How well do first-principles methods describe GdCo3B2 (P6/mmm)?

Lattice constant a: calculated: DFT-LDA 4.931 Å; GGA-PBEsol 4.973 Å | expt.: 5.059 Å (298 K); 5.074 Å (diffraction); 5.056 Å (298 K)
Volume: calculated: r2SCAN meta-GGA 10.83 Å³/atom; MACE-MPA-0 (machine-learned potential) 10.93 Å³/atom; GGA-PBEsol 10.59 Å³/atom; SevenNet-l3i5 (machine-learned potential) 11.03 Å³/atom; LDA+U 10.39 Å³/atom; PET-OMat-S (machine-learned potential) 10.96 Å³/atom; GGA-PBE 10.98 Å³/atom; BEEF-vdW 11.07 Å³/atom; HISS 10.79 Å³/atom; HSE06 hybrid DFT 10.79 Å³/atom | expt.: 11.29 Å³/atom (diffraction); 11.15 Å³/atom (diffraction)
Net moment: calculated: LDA (VWN) 1.157 μB/atom; HSE06 hybrid DFT 1.357 μB/atom; LDA+U 1.168 μB/atom; GGA-PBEsol 1.157 μB/atom; WC 1.156 μB/atom; r2SCAN meta-GGA 1.167 μB/atom; BEEF-vdW 1.16 μB/atom; GGA-PBE 1.155 μB/atom; PBEsol+SOC 1.15 μB/atom; AM05 1.158 μB/atom; HISS 1.371 μB/atom | expt.: 1.09 μB (saturation moment per atom, magnetization at 4.2 K up to 7 T); 1.07 μB (saturation moment per atom); 1.08 μB (saturation moment per atom)
Lattice constant c: calculated: DFT-LDA 2.93 Å; GGA-PBEsol 2.965 Å | expt.: 3.019 Å (298 K); 3.02 Å (X-ray diffraction); 3.022 Å (polycrystal, X-ray diffraction); 3.039 Å (diffraction)